First-principles data

Crystal & Symmetry & System & expt. & Theory & Calculated smallest direct gap [eV] \\
\hline
SiO₂ (silicon dioxide) & Cc & - & SiO2 (P42/mnm): optical gap = 8.75 eV (single crystal, 290 K, optical absorption threshold) & rev-vdW-DF2 & 5.430 \\
K2AgVSe4 & Fddd & - & - & AM05 & 1.101 \\
CdPb4Se5 & I-4m2 & - & - & PW91 & 0.811 \\
ordered Ba₀.₅Ca₀.₅ZrO₃ & P4/mmm & - & - & HSE06@PBE & 5.454 \\
α-germanium monoselenide & - & - & smallest direct gap = 1.15 eV (single crystal, room-temperature absorption) & TPSS & 0.903 \\
CsSnI3 & P4/mbm & - & - & HSE06+D3(BJ) & 0.990 \\
AlB₃N₄ & P6̄m2 & - & - & HSE06@PBE & 3.971 \\
cubic aluminium arsenide & - & -2% equibiaxial strain in (001) & unstrained AlAs (F-43m): smallest direct gap = 3.0 eV (approximate) & GW (G₀W₀@LDA) & 2.682 \\